Fe$_{4}$Si$_{3}$Ge (space group R3), neutral iron antisite on the silicon site, supercell size: 32 atoms by r²SCAN => average outward displacement of the defect's nearest neighbors -0.004 Å, maximum host-atom displacement Δr$_{max}$ 0.154 Å
anatase-type SnO$_{2}$ by GGA-PBE => Voigt–Reuss–Hill shear modulus 48.99 GPa, VRH Young's modulus 131.6 GPa, c$_{11}$ 263.1 GPa, c$_{12}$ 63.50 GPa, c$_{13}$ 104.2 GPa, c$_{33}$ 188.7 GPa [measured: SnO2 (P42/mnm): shear modulus 98 GPa (polycrystal, ultrasonic), Young's modulus 233 GPa]